Experimentally, Ca3Ga3TaSi2O14 (P321) has a static permittivity of 16.29 (in the basal plane, 295 K, free). r2SCAN gives CTGS (CTGS) a static dielectric constant of 23.7.

r²SCAN+U and HSE06 predicts that NaFe3(SO4)2(OH)6 in C2 has a static dielectric constant of 13.7.